DFT results

B$_{2}$GaLuNO$_{5}$ in P1, near configuration; hybrid DFT (HSE06); calculated maximum gap around the Fermi energy: 2.539 eV; calculated energy gap between occupied and unoccupied states: 2.539 eV; net spin magnetic moment per cell: 2 μ_B; largest local spin magnetic moment μ$_{spin}$: 0.563 μ_B; energy of the pair relative to the two isolated defects: -0.174 eV
AsF$_{5}$Fr$_{2}$O in I4mm; hybrid DFT (HSE06); calculated maximum gap around the Fermi energy: 5.137 eV; calculated energy gap between occupied and unoccupied states: 5.137 eV
Li$_{2}$Mo$_{2}$O$_{10}$U in P$\bar{1}$, V$_{O}^{×}$ defect (site 2 of 5), 30-atom supercell; DFT (r2SCAN); calculated maximum gap around the Fermi energy: 2.138 eV; calculated energy gap between occupied and unoccupied states: 0.644 eV
Cl$_{3}$GeK in P$\bar{1}$; DD-RSH-CAM; calculated maximum gap around the Fermi energy: 6.098 eV; calculated energy gap between occupied and unoccupied states: 6.098 eV
Pb$_{4}$SSn$_{2}$Te$_{5}$ in P3m1; hybrid DFT (HSE06); calculated maximum gap around the Fermi energy: 0.924 eV; calculated energy gap between occupied and unoccupied states: 0.924 eV
tetragonal zircon BiVO4 in I41/amd; GLLB-SC; calculated maximum gap around the Fermi energy: 3.793 eV; calculated energy gap between occupied and unoccupied states: 3.793 eV
AlGaN$_{2}$ in Cm, Si$_{Ga}$ defect (site 1 of 2), 25% Si doping; DFT (r2SCAN); calculated maximum gap around the Fermi energy: 3.455 eV; calculated energy gap between occupied and unoccupied states: 0.000 eV
pyrite-type N$_{2}$Si, Mo$_{Si}$ defect, site fraction 1/16; DFT (r2SCAN); calculated maximum gap around the Fermi energy: 2.618 eV; calculated energy gap between occupied and unoccupied states: 0.746 eV
AlAsSZn in R3m, Hg$_{Al}$ defect, site fraction 1/16; DFT (PBEsol); calculated maximum gap around the Fermi energy: 0.891 eV; calculated energy gap between occupied and unoccupied states: 0.000 eV
LiTl2FeF6 in Fm-3m, neutral Tl vacancy, 40-atom cell; DFT (PBEsol); calculated maximum gap around the Fermi energy: 1.173 eV; calculated energy gap between occupied and unoccupied states: 0.000 eV
MoSeTe in P63mc; DFT (PBEsol); calculated maximum gap around the Fermi energy: 0.656 eV; calculated energy gap between occupied and unoccupied states: 0.656 eV
CuF$_{6}$Rh in P$\bar{3}$1c; HISS; calculated maximum gap around the Fermi energy: 1.774 eV; calculated energy gap between occupied and unoccupied states: 1.774 eV; largest local spin magnetic moment μ$_{spin}$: 1.282 μ_B
Sn5S6Se4 in P-3m1; HISS; calculated maximum gap around the Fermi energy: 1.402 eV; calculated energy gap between occupied and unoccupied states: 1.402 eV [experimental value: SnS1.2Se0.8 (alloy, P-3m1): band gap 1.71 eV (300 K, piezoreflectance)]
zincblende AlP, Br$_{P}$ defect, 3.7% Br doping; hybrid DFT (HSE06); calculated maximum gap around the Fermi energy: 2.170 eV [experimental value: undoped AlP (F-43m): band gap 2.45 eV (300 K, indirect absorption edge)]
As$_{2}$GaIn$_{6}$P$_{5}$ in Cm; hybrid DFT (HSE06); calculated maximum gap around the Fermi energy: 0.710 eV; calculated energy gap between occupied and unoccupied states: 0.710 eV
pyrochlore Nd$_{2}$O$_{7}$Sn$_{2}$; OFR2; calculated maximum gap around the Fermi energy: 1.307 eV; calculated energy gap between occupied and unoccupied states: 1.307 eV [experimental value: band gap 3.5 eV (pyrochlore)]
Ga3Al4P2As5 in I-4m2; hybrid DFT (HSE06); calculated maximum gap around the Fermi energy: 2.068 eV; calculated energy gap between occupied and unoccupied states: 2.068 eV
AlInN$_{4}$Y$_{2}$ in Pm, V$_{Y}^{×}$ defect (site 1 of 2), 32-atom supercell; hybrid DFT (HSE06) (remark: doubtful); calculated maximum gap around the Fermi energy: 0.802 eV
tetragonal O$_{3}$SrTi in I4/mcm, Na$_{Ti}$ defect, site fraction 1/8; HSEsol; calculated maximum gap around the Fermi energy: 2.728 eV; calculated energy gap between occupied and unoccupied states: 0.000 eV; net spin magnetic moment per cell: 3 μ_B; largest local spin magnetic moment μ$_{spin}$: 0.351 μ_B [experimental value: undoped O3SrTi (perovskite, I4/mcm): band gap 3.26 eV (single crystal, 3 K, optical absorption)]
RbBS3 in P21/c, Cs substituting for Rb, 1 in 8; r²SCAN+rVV10; calculated maximum gap around the Fermi energy: 2.677 eV; calculated energy gap between occupied and unoccupied states: 2.677 eV
ε-FeSi in P2$_{1}$3, Ti$_{Fe}$ defect, 12.5% Ti doping; PBE0 (remark: doubtful); calculated maximum gap around the Fermi energy: 1.282 eV; calculated energy gap between occupied and unoccupied states: 1.282 eV [experimental value: undoped FeSi (ε, B20, P213): band gap 0.06 eV]
Cd$_{3}$MgO$_{6}$Zn$_{2}$ in Pm, Sb$_{Mg}$ defect, site fraction 1/4; hybrid DFT (HSE06); calculated maximum gap around the Fermi energy: 1.190 eV; calculated energy gap between occupied and unoccupied states: 0.000 eV
K2NiF4-type O$_{4}$Sr$_{2}$Ti, Mn$_{Ti}$ defect, site fraction 1/5; DD-RSH-CAM; calculated maximum gap around the Fermi energy: 4.927 eV; calculated energy gap between occupied and unoccupied states: 4.927 eV; net spin magnetic moment per cell: 3 μ_B [experimental value: undoped O4Sr2Ti (I4/mmm): band gap 3.5 eV (powder, UV-Vis against BaSO4)]
S$_{4}$Tl$_{4}$Zr in C2/m, P$_{S}$ defect (2-fold site), site fraction 1/12; DFT (r2SCAN); calculated maximum gap around the Fermi energy: 1.105 eV; calculated energy gap between occupied and unoccupied states: 0.000 eV